{"compound": "Sr3SmV2O9", "space_group": "P63/mmc", "method": "PBE+U", "cell parameter a [Å]": 5.750, "unit-cell parameter c [Å]": 14.96}
{"compound": "WN", "space_group": "P63/mmc", "method": "PBEsol", "V/N [Å³ per atom]": 10.0, "experiment": "WN (P-6m2): volume 10.23 Å³/atom (diffraction)"}
{"compound": "Zn2SeTe", "space_group": "P3m1", "method": "LDA", "remark": "doubtful: the gap is so narrow that the bands may be inverted", "average electron effective mass [m0]": 0.05}
{"compound": "Al2TeSe", "space_group": "R3m", "method": "PET-OMat-S+D3(BJ) (machine-learned potential)", "minimum optical phonon frequency ω_min at the Γ point (imaginary modes negative) [cm-1]": 42.06}
{"compound": "RuB2", "space_group": "Fddd", "method": "r2SCAN+D3(BJ)-ATM+SOC", "remark": "doubtful", "density of electronic states g(E) within roughly 0.2 eV on either side of the Fermi level [states/eV per atom]": 0.066}
{"compound": "InGaSb2", "space_group": "P3m1", "system": "1.5 GPa", "method": "PBEsol", "cell parameter a [Å]": 4.405, "unit-cell parameter c [Å]": 7.289, "ρ_calc [g/cc]": 5.803, "mean nearest-neighbor separation [Å]": 2.671, "distance from antimony to the closest atom in its first coordination shell [Å]": 2.632, "d_max from Sb to its first coordination shell [Å]": 2.793}
{"compound": "Pb4STe3", "space_group": "Pm", "method": "PBEsol", "remark": "doubtful", "average electron effective mass [m0]": 0.20}
{"compound": "RuCuAl2", "space_group": "Cmme", "method": "MACE-MPA-0 (machine-learned potential)", "V/N [Å³ per atom]": 13.5}